Simulation summary

r²SCAN run on ThSiS4 in I41/amd, tetragonal finished: calculated band gap = 1.99 eV
r²SCAN run on Be11NiSe12 in Fdd2, (100) surface finished: surface energy = 0.43 J/m²
r²SCAN run on Ca2NiAu in Pmmn finished: density = 5.94 g/cm³, cohesive energy = 3.50 eV/atom, states at Fermi level = 0.396 per eV per atom
r²SCAN run on OsSi2P4 in Pc, monoclinic finished: bulk modulus = 153 GPa
r²SCAN run on MnP-type NiGe, (011) surface plane finished: adsorption energy of whole H2S in r2SCAN = -0.31 eV
r²SCAN0 run on LiBa7Ca8O16 in P1, triclinic finished: largest atomic moment = 0.85 μB, magnetisation = 0.02 T
r²SCAN+rVV10 run on Si2O3Cl2 in R-3, rhombohedral finished: density = 2.18 g/cm³, energy above competing phases = 15 meV/atom, cohesive energy = 5.46 eV/atom
r²SCAN run on Ac3Si6N11 in P-421m, tetragonal finished: volume = 13.1 Å³ per atom
r²SCAN+rVV10 run on CuInSe2 in P2/m finished: volume = 23.7 Å³ per atom; vs expt.: CuInSe2 (I-42d): volume 24.29 Å³/atom (diffraction)
r²SCAN run on V48Ga15BC15N in P1, triclinic finished: density = 6.48 g/cm³, energy above competing phases = 29 meV/atom, cohesive energy = 5.41 eV/atom, states at Fermi level = 0.54 per eV per atom
r²SCAN+rVV10 run on SrCaHf2O6 in P42mc, tetragonal finished: volume = 13.1 Å³ per atom
r²SCAN+rVV10 run on Rb2SiTe3 in C2/m, monoclinic finished: formation energy = -0.79 eV per atom
r²SCAN run on CaYAl in P63/mmc, hexagonal finished: bulk modulus = 44 GPa
HSE run on Mn12Ge11SiO36 in P1, triclinic finished: calculated band gap = 2.77 eV
r²SCAN run on BiAlSn6O16 in Cm finished: formation energy = -1.85 eV per atom
r²SCAN run on FeRh in P4/nmm, tetragonal finished: density = 9.85 g/cm³, cohesive energy = 5.25 eV/atom, states at Fermi level = 0.598 per eV per atom
r²SCAN run on BeAl2Si34C36 in Cm, monoclinic finished: shear modulus = 196 GPa, Young's modulus = 455 GPa
r²SCAN+rVV10 run on KB2C4N in P-1, triclinic finished: shear modulus = 62 GPa, Young's modulus = 151 GPa
HSE run on NaNbS6 in Cc, monoclinic finished: calculated least direct gap = 2.58 eV, calculated band gap with spin-orbit coupling = 2.47 eV
r²SCAN run on ZrZn3 in P63/mmc, hexagonal, (11-20) surface plane finished: work function = 4.36 eV
r²SCAN run on HfNTe in C2/m finished: shear modulus = 12 GPa, Young's modulus = 32 GPa
r²SCAN+rVV10 run on zincblende ZnO finished: density = 5.78 g/cm³, energy above competing phases = 9 meV/atom, cohesive energy = 3.92 eV/atom; vs expt.: ZnO (P63mc): cohesive energy 174 kcal/mol, or 3.77 eV per atom (four-coordinate structure); ZnO (zincite, P63mc): density 5.7 g/cm³
r²SCAN run on V17Si40 in C2, monoclinic finished: density = 4.43 g/cm³, energy above competing phases = 79 meV/atom, cohesive energy = 5.01 eV/atom, states at Fermi level = 0.53 per eV per atom
r²SCAN run on BiO2 in C2/c, monoclinic finished: calculated least direct gap = 1.75 eV; vs expt.: optical gap 2.0 eV (at an unstated temperature)